Formula; Space group; Case; measured; Functional; Calculated band gap Eg [eV]
β-mercury sulfide; -; -; HgS (F-43m): optical gap = 0.54 eV (film, absorption edge from transmission and reflection); HSE06; 0.24
Ga3B4P7; I-4m2; ε_biax = -3% in the (100) plane, all other strains zero; -; HSE06; 0.56